DFT results

With rigid-ion Morse (force field), we obtain for BaSrTi2O6 (R3m) (+0.75% biaxial strain in the (0001) plane) (remark: doubtful) a strain energy of 1.626 meV/atom and a mean in-plane stress σ∥ (positive = tensile) of 2.745 GPa. With r²SCAN, we obtain for calcite-type aluminum orthoborate (R-3c) a lowest Γ-point phonon frequency excluding acoustic modes (imaginary reported as negative) of 322.2 cm^-1, a relative permittivity εr (electronic contribution, averaged over directions) of 3.037, a directionally averaged long-wavelength refractive index of 1.743 and a double refraction (ne − no) of -0.073. Calculations on phosphorus pentaselenide (Fdd2) with HSE yield a theoretical minimum vertical band gap of 1.292 eV. With r2SCAN+rVV10, we obtain for SiSbAsO7 (P6_3) (under 20 GPa) a harmonic mean of the directional hole effective masses of 1.219 m_e. Calculations on Pb7S4Se3 (R-3m) (ordered R-3m structure with 14% unlike-atom pairs) with GGA-PBE yield a formation energy of -0.6 eV per atom. Calculations on Ba2SrTi3O9 (Cmmm) (-3.6% uniaxial strain parallel to [010]) with MACE-MPA-0+D3(BJ) (machine-learned potential) yield a strain energy of 15.44 meV/atom and a uniaxial stress σ (positive in tension) of -11.07 GPa. With MACE-MPA-0 (machine-learned potential), we obtain for BaCaZr2O6 (Cmcm) a G_VRH of 78.14 GPa, a Hill-averaged Young's modulus of 199.2 GPa, a Poisson's ratio (Hill) of 0.275, an aggregate compressional wave velocity VP of 6.942 km/s, a shear sound speed (polycrystalline) of 3.868 km/s and an elastic Debye temperature θD of 525.9 K. With LDA, we obtain for ordered Hf0.5Ti0.5N (P4/mmm) a DOS within ~0.2 eV of EF of 0.381 states/eV per atom and an average Fermi velocity of 7.803 10⁵ m/s. With GGA-PBEsol, we obtain for Zn2SeTe (R3m) (at 3 GPa) a cell volume per atom of 24 Å³ per atom. Calculations on MnCoSb2As2 (Pm) (strained +1.8% in shear between [010] and [001]) with GGA-PBE yield a DOS within ~0.2 eV of EF of 0.444 states/eV per atom, a DOS spin polarization near EF of -35.35 %, a largest local magnetic moment (spin contribution) of 2.291 μB, a strain energy of 0.824 meV/atom and a shear stress of 0.784 GPa. With rev-vdW-DF2, we obtain for InAlSeTe (P3m1) a cell parameter a of 4.056 Å, a c-axis lattice parameter of 17.12 Å, a volumetric mass density of 4.744 g cm⁻³, a mean NN distance of 2.663 Å, a shortest Se nearest-neighbour distance of 2.561 Å and a maximum distance from Se to its first-shell neighbors of 2.678 Å. With MACE-MPA-0 (machine-learned potential), we obtain for TlScZr2O6 (Amm2) a B0 of 40 GPa. Calculations on TiVO4 (Pnc2) (biaxially strained by -3.6% in the (100) plane) with GGA-PBEsol yield a cell parameter a of 5.012 Å, a lattice parameter b of 4.317 Å, a c-axis lattice parameter of 5.243 Å, a volumetric mass density of 4.767 g cm⁻³, a mean NN distance of 1.849 Å and a shortest V nearest-neighbour distance of 1.844 Å. With GGA-PBE, we obtain for ScTa3Fe8 (P3m1) (FM ordering) a formation energy of -0.2 eV per atom. With EAM (force field), we obtain for ordered W0.875Mo0.125 (P-4m2) (+1.6% [001] uniaxial strain, lateral dimensions fixed) a strain energy of 6.525 meV/atom and a uniaxial stress σ (positive in tension) of 7.775 GPa. Calculations on NiCo2Si6 (P-3m1) with PET-OMat-S (machine-learned potential) yield a formation energy of -0.4 eV per atom. With HSE06@PBE, we obtain for ordered Mg0.375Zn0.625O (P3m1) (biaxially strained by +2% in the (11-20) plane) a theoretical minimum vertical band gap of 2.780 eV. Calculations on wurtzite beryllium telluride (P6_3mc) with PET-OMat-S (machine-learned potential) yield a cell volume per atom of 23 Å³ per atom. Calculations on Tl2Na2PBr (P4mm) with PET-MAD-S 1.6 (machine-learned potential) yield a lowest Γ-point phonon frequency excluding acoustic modes (imaginary reported as negative) of -61.64 cm^-1. With LDA, we obtain for Y6ScGaN8 (C2/m) a volumetric mass density of 6.043 g cm⁻³, a mean NN distance of 2.320 Å, a cell parameter a of 21.70 Å, a lattice parameter b of 3.324 Å, a c-axis lattice parameter of 5.823 Å and a β (conventional cell) of 95.94 °. Calculations on La4TeS3O4 (Cm) with PET-MAD-S 1.6 (machine-learned potential) yield a cell volume per atom of 20 Å³ per atom. Calculations on HfZrN2 (P-6m2) (-0.8% biaxial strain in the (0001) plane) with LDA yield a cell parameter a of 3.097 Å, a c-axis lattice parameter of 5.402 Å, a volumetric mass density of 11.02 g cm⁻³, a mean NN distance of 2.235 Å, a shortest Zr nearest-neighbour distance of 2.253 Å and a maximum distance from Zr to its first-shell neighbors of 2.253 Å. Calculations on Co2PBr (P3m1) with LDA yield a net magnetization of 0.3 μB/atom. Calculations on ordered Sn0.5Si0.5O2 (I-4) with HSE06@PBE yield a theoretical electronic band gap of 5.1 eV. With PET-OMat-S (machine-learned potential), we obtain for zincblende aluminium phosphide (F-43m) a cell volume per atom of 21 Å³ per atom. With GGA-PBE, we obtain for CoMn3Te4 (C2/m) a formation energy of -0.1 eV per atom. With GGA-PBE, we obtain for zinc-blende CdTe (F-43m) a cell volume per atom of 36 Å³ per atom. When CdTe (F-43m) is measured, the volume is 34.01 Å³/atom (diffraction). Calculations on PbSn4S5 (I4/mmm) with r²SCAN yield a cell volume per atom of 25 Å³ per atom. With GGA-PBE, we obtain for Mg4Zn3O7 (Imm2) a formation energy of -2.1 eV per atom. Calculations on Sr2MnReBi4 (I-4m2) with GGA-PBE (remark: doubtful) yield a DOS within ~0.2 eV of EF of 0.558 states/eV per atom, a DOS spin polarization near EF of -14.94 % and a largest local magnetic moment (spin contribution) of 3.445 μB. Calculations on Y2GeSiO7 (Pm) (biaxially strained by +2% in the (001) plane) with GGA-PBE yield a maximum distance from Y to its first-shell neighbors of 2.532 Å and a lattice strain perpendicular to the (001) planes of -1.349 %. Calculations on hafnium ditelluride (P-3m1) with LDA+SOC yield a DOS within ~0.2 eV of EF of 0.328 states/eV per atom and an average Fermi velocity of 5.065 10⁵ m/s.